Calculated properties

Compound & Space group & Case & measured & Functional & Remark & Result \\
\hline
rock salt yttrium monoselenide & - & As$_\text{Se}$, 1 in 27 & - & r2SCAN & - & length of lattice vector a 5.762 angstrom; average distance from the dopant site to its 6 nearest neighbors 2.815 angstrom; change in cell volume per atom 0.137 % \\
Zr5Ge4 & P63/mcm & Mo substituting for Zr (8-fold site), 1 in 20 & - & r2SCAN+SOC & - & N(E) within ~0.4 eV of E$_F$ 0.400 states/eV per atom \\
Hf$_2$Zn$_3$Ga & No. 25 & neutral V$_\text{Zn}$ (next to 1 Ga and 2 Zn), 36-atom cell, from the pure elements & - & PET-OMat-S (machine-learned potential) & - & formation energy E$_f$ 1.54 eV \\
NbWV$_2$S$_8$ & No. 44 & Cl$_\text{S}$ (site 2 of 4), 1 in 16 & - & LDA & doubtful: it includes the strain energy of another functional's geometry & substitution energy -0.86 eV \\
Bi$_2$Te & No. 164 & Sb$_\text{Bi}$ (site 2 of 3), 1 in 24 & - & rVV10 & - & substitution energy 0.27 eV \\
WMn$_2$Si(110) & No. 225 & 8.1 Å film & - & WC & doubtful: it includes the strain energy of another functional's geometry & surface energy 3.05 J/m2 \\
Ca$_3$Hf$_2$SnN$_6$ & No. 12 & - & - & vdW-DF & - & directional harmonic mean hole mass ⟨1/m$_h$*⟩⁻¹ 0.416 m_e; enthalpy of mixing ΔH$_{mix}$ from the R$\bar{3}$m end members CaHfN$_2$ and CaSnN$_2$ 39.82 meV per atom \\
strontium arsenide (Sr$_3$As$_2$) & No. 12 & Sn$_\text{As}$, 1 in 14 & - & PBEsol & doubtful: the cell isn't fully relaxed & calculated HOMO-LUMO gap 0.000 eV \\
TiSn$_3$S$_7$Se & No. 160 & Bi$_\text{Sn}$, 1 in 6 & - & LDA & doubtful: it includes the strain energy of another functional's geometry & substitution energy 0.98 eV \\
Ti$_4$CrCN$_4$ & No. 160 & Pb$_\text{Ti}$ (site 2 of 4), 1 in 16 & - & SevenNet-0 (machine-learned potential) & - & substitution energy 7.08 eV \\
titanium monosulfide (TiS) & No. 187 & Au$_\text{Ti}$, 1 in 18 & - & r2SCAN+rVV10+SOC & - & N(E) within ~0.4 eV of E$_F$ 0.373 states/eV per atom \\
WMoSeTe3 & Pmm2 & Br substituting for Te (site 1 of 3), 1 in 12 & - & rVV10 & - & calculated largest eigenvalue gap in the neighborhood of the Fermi level 0.351 eV; calculated HOMO-LUMO gap 0.000 eV \\
Pt3Cu4 & I4/mmm & (100) surface, 4.1 Å film & - & r2SCAN & - & surface energy 1.99 J/m2 \\
MgLaSn & P63/mmc & neutral Mg-on-Sn antisite, 36-atom cell, from the pure elements & - & LDA & doubtful: it includes the strain energy of another functional's geometry & formation energy E$_f$ 1.56 eV \\
Cu$_3$AgAl$_3$ & No. 1 & - & - & PBEsol & - & calculated electronic band gap 0.00 eV \\
LuInTeSe & No. 8 & - & - & PET-OMAD-S (machine-learned potential) & - & elastic-constant Debye temperature T$_D$ 147.8 K \\
Ti$_2$FeIr$_2$PdAl$_2$ & No. 115 & neutral Fe$_\text{Al}$, 32-atom cell, from the pure elements & - & r2SCAN & - & formation energy E$_f$ 1.73 eV \\
ZrSnSe$_4$ & No. 36 & - & - & rVV10 & without LO-TO splitting & ω$_{max}$(Γ) 274 cm-1 \\
Na$_2$MnSiSe$_4$ & No. 81 & neutral V$_\text{Si}$, 32-atom cell, from the pure elements & - & HSE06 & doubtful: it includes the strain energy of another functional's geometry & formation energy E$_f$ 5.75 eV \\
TiTaCo$_2$(110) & No. 123 & 6.0 Å film & - & PBEsol & - & surface energy 2.45 J/m2 \\
AgTl$_2$CrCl$_6$ & No. 12 & - & - & SCAN0 & - & calculated largest eigenvalue gap in the neighborhood of the Fermi level 4.121 eV; calculated HOMO-LUMO gap 4.121 eV; largest on-site spin moment 3.000 μ_B \\
ZrIn$_2$Ga & No. 139 & - & - & r2SCAN & - & N(E) within ~0.4 eV of E$_F$ 0.297 states/eV per atom \\
ordered Sn$_{0.75}$Ge$_{0.25}$Te$_{0.375}$Se$_{0.625}$ & No. 139 & - & - & B3LYP & doubtful: it includes the strain energy of another functional's geometry & enthalpy of mixing ΔH$_{mix}$ from the P4/mmm end members Sn$_3$GeTe$_4$ and Sn$_3$GeSe$_4$ 14.10 meV per atom \\
Hf$_2$GaC & No. 194 & - & - & PET-OMat-S (machine-learned potential) & - & bulk modulus B 133 GPa \\
lead titanate (PbTiO$_3$) & No. 12 & (010) surface plane, 7.6 Å film & - & SOGGA & doubtful: it includes the strain energy of another functional's geometry & surface energy 0.54 J/m2 \\
HfNb$_2$B$_4$(100) & No. 71 & 7.9 Å film & - & PET-OMAD-S (machine-learned potential) & - & surface energy 3.46 J/m2 \\
MgAg$_2$Cu(100) & No. 119 & 9.8 Å film & - & HSE06 & - & work function Φ 3.84 eV \\
potassium iodide (KI) & No. 225 & - & volume = 44.09 Å³/atom (diffraction) & PBEsol & - & V/N 43.1 Å3/atom \\
YAuO$_2$(10$\bar{1}$0) & No. 194 & 12.2 Å film & - & LDA & - & conduction band minimum below the vacuum level 3.05 eV \\
Y3Rh3In2 & P63/mcm & - & - & BEEF-vdW & - & N(E) within ~0.4 eV of E$_F$ 0.667 states/eV per atom \\
In3S4 & I41/amd & Ru substituting for In (6-fold site), 1 in 12 & - & PBEsol & - & substitution energy -0.72 eV \\
Ir$_2$Al$_8$Ge & No. 12 & - & - & PBEsol & - & V/N 15.5 Å3/atom \\